Formula; Symmetry; Case; measured; Method; Result
Al1 As1 Bi1 Fe1 O6; R3; -; -; DFT-PBE; "mass per unit volume 6.012 g/cm³; mean NN distance 1.897 angstrom; lattice parameter a 5.560 angstrom; unit-cell edge length c 14.32 angstrom; mean interatomic distance between bismuth and its 6 nearest neighbouring atoms 2.488 angstrom; mean interatomic distance between arsenic and its 6 nearest neighbouring atoms 2.369 angstrom"
ordered AlP0.2As0.8; I-4m2; Al-site Sn (site 3 of 3), 1 out of 25; -; DFT-PBEsol; "computed largest gap near EF 1.328 eV; computed ε(lowest unoccupied) − ε(highest occupied) 0.000 eV"
Ge; -; -; volume = 22.63 Å³/atom (298 K, diffraction); GFN1-xTB (tight binding); atomic volume 24.4 Å³ per atom
rutile MnF2; -; Mn-site Ga, 1 out of 8; -; DFT-HSE06; "computed ε(lowest unoccupied) − ε(highest occupied) 0.989 eV; net spin magnetization integrated over the cell 4.001 μ_B; maximum local spin moment 4.635 μ_B"